First-principles data

According to PET-OMAD-S (machine-learned potential), ordered Si0.5Ge0.5 (space group #156) has a B_0 of 76 GPa.

According to PBEsol, Nb2C (space group #164) has a B_0 of 234 GPa.

At the PBEsol level, Be (space group #194) shows a B_0 of 124 GPa. Measurements on Be (P63/mmc) find a bulk modulus of 115 GPa (hcp, powder, 300 K, X-ray diffraction under compression).

At the PET-MAD-S 1.6 (machine-learned potential) level, HfZrNb2N4 (space group P-6m2) shows a B_0 of 239 GPa.

According to PBEsol, B2 NiAl has a B_0 of 173 GPa. Experimentally, it has a bulk modulus of 158 GPa.

According to PBEsol, Ba3Zn2Cd (space group #164) has a B_0 of 25 GPa.

According to PET-OMAD-S (machine-learned potential), ScAgO2 (space group #194) has a B_0 of 134 GPa.

At the PET-OMAD-S (machine-learned potential) level, B2NAs (space group #115) shows a B_0 of 196 GPa.

According to GFN1-xTB (tight binding), In3BP4 (space group #215) has a B_0 of 79 GPa.

According to SevenNet-0 (machine-learned potential), MgGeO2 (space group #166) has a B_0 of 136 GPa.

At the PBEsol level, fluorite-type PtGa2 (space group Fm-3m) shows a B_0 of 129 GPa.

At the PBEsol level, half-Heusler LiCdAs (space group F-43m) shows a B_0 of 53 GPa.